Compound, Space group, Case, Method, Remark, Highest-frequency Γ mode without LO–TO splitting [1/cm], measured
InGaAlSb3, Imm2, -, r2SCAN, without LO-TO splitting, 320, -
RbNiSbF6, P3, -, HSE06, without LO-TO splitting, 476, -
ordered Hf0.75Ti0.25C, P4/mmm, -, PET-MAD-S 1.6 (machine-learned potential), without LO-TO splitting, 693, -
K6Cu2IBr3, C2, -, PBEsol, without LO-TO splitting, 134, -
ScTa5, Cmmm, -, PET-MAD-S 1.6 (machine-learned potential), without LO-TO splitting, 216, -
Nb4Ni4SiGe3, I4mm, +0.75% uniaxial strain along [110], r2SCAN, without LO-TO splitting, 396, -
chalcopyrite AgGaS2, I-42d, +1.5% biaxial strain in the (110) plane, PET-OMat-S (machine-learned potential), without LO-TO splitting, 325, unstrained AgGaS2 (I-42d): highest zone-centre phonon = 368 cm⁻¹ (a transverse E mode)
Ca2RhAgN, P4/mmm, -, PET-OMat-S (machine-learned potential), without LO-TO splitting, 753, -